Simulation summary

[an estimate of Ce³⁺'s light (r²SCAN+U ΔSCF and a learned potential's force constants, scaled to measurement)] orthorhombic CaLuAlO4 (Pnma): estimated energy of Ce³⁺'s 5d-4f emission = 2.86 eV
[r²SCAN+rVV10] trigonal SrHf2N3 (P-3m1): volume = 13.2 Å³/atom
[HSE06] hexagonal Mg38TeSe31S6 (P-6): calculated band gap = 3.34 eV
[r2SCAN] rhombohedral NiPt (R-3m): largest atomic moment = 0.96 μB, magnetisation = 0.48 T, size of the spin polarisation at Fermi level = 66 %, lead of parallel spins over the best other order = 7 meV per magnetic atom; vs experiment: Ni0.5Pt0.5 (alloy, Fm-3m): ordered moment 0.28 μB (for Ni, magnetic diffuse neutron scattering); NiPt (disordered, Fm-3m): saturation moment per atom 0.25 μB (disordered, vibrating sample magnetometer)
[HSE06] triclinic Ti16Ge8O47Te (P1), spin polarization neglected: volume = 19.9 Å³/atom
[r²SCAN+rVV10] orthorhombic AlZr3Si2Te3 (Pmmn): density = 6.38 g/cm³, energy above competing phases = 57 meV/atom, cohesive energy = 5.16 eV/atom, states at Fermi level = 0.38 per eV per atom
[r²SCAN+rVV10] CuSc2SbTe2 (P2/m): energy of formation = -0.98 eV/atom
[r2SCAN] triclinic Mn3Fe9Co (P1): bulk modulus = 131 GPa